DFT results

When Li (Im-3m) is measured, the volume is 21.63 Å³/atom (293 K, diffraction). Calculations on Li (space group Im-3m) (started as I-43d) with PBEsol yield a volume per atom of 20 Å³/atom. Calculations on zinc-blende SiGe (space group F-43m) (-0.5% biaxial strain in the (001) plane) with PBE yield a volume per atom of 22 Å³/atom. With PET-OMat-S (machine-learned potential), we obtain for MgZn2O3 (space group I-4m2) a volume per atom of 12 Å³/atom. When unstrained SrO (Fm-3m) is measured, the volume is 14.99 Å³/atom (diffraction). Calculations on rock-salt SrO (+1% biaxial strain parallel to (111)) with rigid-ion Morse (force field) yield a volume per atom of 17 Å³/atom. In experiments on KHF2 (I4/mcm) at ambient pressure, the volume is 13.68 Å³/atom (diffraction). With PBEsol, we obtain for tetragonal KHF2 (under 16 GPa pressure) a volume per atom of 10 Å³/atom. Calculations on ordered Ge0.75Si0.25 (space group P-4m2) (+3% [001] uniaxial strain) with GFN1-xTB (tight binding) yield a volume per atom of 24 Å³/atom. Measurements on CdCN2 (R-3m) find a volume of 13.10 Å³/atom (diffraction). Calculations on CdCN2 (space group R-3m) with LDA yield a volume per atom of 13 Å³/atom. With PBE+SOC, we obtain for Ga2InN3 (space group P3m1) a volume per atom of 13 Å³/atom.